Mg2Pb (#225) | r2SCAN0 | bulk modulus K 45 GPa [experimental value: bulk modulus = 38.6 GPa (Voigt average from measured stiffnesses)]
rock-salt LiCl, based on the r2SCAN crystal structure | r2SCAN with independent particles and HSE06's gap, at 589 nm | refraction index 1.73 | linear birefringence 0.000 [experimental value: refractive index = 1.66 (rocksalt, single crystal)]
eskolaite (Cr2O3), lattice parameters and atomic positions from r2SCAN+U | G0W0@r2SCAN+U | calculated direct gap Eg^dir 3.94 eV [experimental value: Cr2O3 (corundum, R-3c): smallest direct gap = 3.2 eV (film, 300 K, UV-Vis-IR absorption)]
monoclinic CuF2 (#14) | r2SCAN0 | enthalpy of formation -2.15 eV/atom [experimental value: formation enthalpy = -549.2 kJ/mol (298 K)]
zinc-blende GaN | revPBE+D3 (remark: without LO-TO splitting) | top zone-centre optical mode 539 1/cm [experimental value: highest zone-centre phonon = 552 cm⁻¹]
B2 YRh (Pm-3m) | PBE+D3 | spin moment per Rh atom 0.00 Bohr magnetons
monoclinic CrS | rVV10 | spin moment per Cr atom 2.99 Bohr magnetons [experimental value: ordered moment = 3.4 μB (for Cr, 77 K)]
orthorhombic AgNbO3 (#57) | r2SCAN | enthalpy of formation -2.08 eV/atom
GaBr3 (#14) | r2SCAN | lattice parameter a 9.027 Å | b-axis length 5.793 Å | lattice parameter c 11.234 Å | angle β between lattice vectors a and c 107.92 °
Ti3GeC2 MAX phase | vdW-DF3-opt2 | bulk modulus K 185 GPa [experimental value: bulk modulus = 169 GPa (sound velocities)]
tetragonal Mn2Sb (P4/nmm) | AM05 | lattice parameter a 3.885 Å | lattice parameter c 5.939 Å [experimental value: a = 4.078, c = 6.557 Å (diffraction)]
KFeO2 (#61) | r2SCAN+rVV10 | spin moment per Fe atom 3.49 Bohr magnetons [experimental value: ordered moment = 3.91 μB (for Fe)]